Calculated properties

RPBE run on B27 iron monoboride finished: effective isotropic shear modulus μ = 138 GPa, effective isotropic Young modulus Y = 353 GPa, polycrystalline Poisson's ratio ν = 0.278, c11 = 356 GPa, c12 = 224 GPa, c13 = 166 GPa [expt.: Young's modulus 350 GPa, Poisson's ratio 0.15]